Calculated properties

Crystal, Space group, Case, Method, Remark, Result, lab value
MgZnO2, I-42d, -1% biaxial strain in the (100) plane, DFT-PBEsol, -, calculated band gap 1.93 eV, "Mg0.5Zn0.5O (alloy): band gap = 4.5 eV (film, metastable solid solution)"
LiCuO, I4/mmm, +2.25% shear strain between [110] and [001], DFT-PBE, doubtful, mean electron mass 0.68 electron masses, -
In8P3As5, Pm, -, DFT (r2SCAN), -, shortest distance from As to its first shell of neighbours 2.620 Å; longest distance from As to its first shell of neighbours 2.646 Å, -
Mn2SSe, C2/m, +1.6% uniaxial strain along [001], DFT-PBEsol, -, "largest spin moment on one atom 4.056 μB; energy relative to the unstrained cell 1.298 meV/atom; uniaxial stress, positive in tension 1.592 GPa", -
Ce2YScO6, P3m1, +3% shear strain between [0001] and [1-100], DFT-PBEsol, -, largest spin moment on one atom 0.887 μB; energy relative to the unstrained cell 2.720 meV/atom; shear stress 2.196 GPa, -
sodium hexafluoroscandate, Fm-3m, on the lattice of Na3AlF6, HSEsol, -, calculated smallest direct gap 8.378 eV, -
anatase-type zirconium(IV) oxide, -, -1% uniaxial strain along [001], DFT-PBEsol, -, lowest optical phonon at the zone centre (negative if imaginary) 130.6 cm⁻¹; mean electronic relative permittivity 4.482; long-wavelength refractive index (mean over directions) 2.117; birefringence (extraordinary less ordinary index) -0.047, "unstrained ZrO2 (phase not stated): electronic permittivity = 4.8 (from refractive index squared), refractive index = 2.2 (average index), size of the birefringence = 0.07"
MoWTe4, -, "sheet, +1.5% biaxial strain in its plane", PET-MAD-S 1.6 (machine-learned potential), -, "energy relative to the unstrained cell 5.208 meV/atom; mean in-plane stress, positive in tension 1.507 N/m", -
SiSn, P3m1, -, SevenNet-l3i5 (machine-learned potential), -, bulk modulus 57 GPa, -
Co2Cr2O7, Fdd2, -, PBE+U, -, volume 13.1 Å³ per atom, -
KTaO3, Pm-3m, -2.4% biaxial strain in the (001) plane, DFT-PBEsol, without LO-TO splitting, top optical phonon 630 cm⁻¹, "unstrained KTaO3 (Pm-3m): highest zone-centre phonon = 543 cm⁻¹ (powder, 300 K, infrared reflectivity)"
WMoN2, P6_3/mmc, -, PET-OMat-S (machine-learned potential), -, elastic constant C44 209.8 GPa, -